DFT results

r2SCAN+rVV10 run on K2CrCl4 [P-1] finished: largest atomic moment = 3.40 μB, magnetisation = 0.00 T, lead of parallel spins over the best other order = -3 meV per magnetic atom
PBE run on LiCuMnS2 [P2/m] finished: net moment = 0.0 μB/atom
r2SCAN run on Gd2ZnGeO6 [P2_1/c] finished: calculated least direct gap = 4.17 eV
PBEsol+DMFT at 600 K with a fixed double counting run on FeGaGe [P4/nmm], double counting: fixed, kelvin: 600 finished: magnetic ions' share of the states at the poorer edge of the gap by DMFT, taken as 0 if there is no gap or a wide band sets it = 0.0 %
HSE06 run on CaCdO2 [P4/mmm] finished: calculated band gap = 1.8 eV; vs experiment: Cd0.5Ca0.5O (alloy, Fm-3m): optical gap = 2.83 eV
r2SCAN+rVV10 run on NbSe2Cl2 [P-1] finished: density = 4.53 g/cm³, energy above competing phases = -8 meV/atom, cohesive energy = 4.13 eV/atom
r2SCAN fit to orders, Monte Carlo run on LiAlVO3 [C2], transition: Curie finished: Curie temperature by the fit to orders = 486 K
HSEsol run on cubic CsSnBr3 [Pm-3m] finished: calculated least direct gap = 0.62 eV, calculated band gap with spin-orbit coupling = 0.24 eV, density = 4.24 g/cm³, energy above competing phases = 6 meV/atom
r2SCAN+D4 run on ZrI3 [P6_3/mcm] finished: volume = 39 Å³/atom; vs experiment: volume = 37.78 Å³/atom (diffraction)
r2SCAN+U run on Mn2MoO5 [I4_1/amd] finished: energy above competing phases = 107 meV/atom
r2SCAN+U run on CoIn2VO6 [Pc] finished: density = 6.65 g/cm³, energy above competing phases = 75 meV/atom
r2SCAN run on PtTiF6 [R-3] finished: density = 5.42 g/cm³, energy above competing phases = 98 meV/atom, cohesive energy = 4.57 eV/atom